Calculated properties

According to PBEsol, Hf substituting for In (site 1 of 2) in In2GaAl3P6 in P3m1 (1 in 6) has a calculated HOMO-LUMO gap of 0.000 eV.
According to SCAN+rVV10, the elemental tantalum (001) surface in Im-3m (8.2 Å film) has a near-Fermi-level density of states (DOS, window half-width ≈ 0.2 eV) of 0.777 states/eV per atom.
According to r2SCAN, the Gd2S3-type scandium(III) oxide (100) surface (11.2 Å film) has a calculated band gap of 3.11 eV. As measured, bulk Sc2O3 (Ia-3) has a band gap of 6.3 eV.
According to r²SCAN+rVV10, Ti3PdNi2 in P4/mmm has a near-Fermi-level density of states (DOS, window half-width ≈ 0.2 eV) of 1.295 states/eV per atom.
According to SCAN+rVV10, Mg3Al2SiO8 in Cm has an orientationally averaged effective hole mass (harmonic average) of 3.494 m_0.
At the PBEsol level, the delafossite ScCuO2 (11-20) surface in R-3m (4.8 Å film) shows a surface formation energy of 1.21 J/m^2.
According to r²SCAN+SOC, TaW2Mo8 in C2/m has a near-Fermi-level density of states (DOS, window half-width ≈ 0.4 eV) of 0.499 states/eV per atom.
At the HSE06 level, the (100) surface of Ru2Rh3Pt4 in C2/m (10.9 Å film) shows a calculated band gap of 0.00 eV.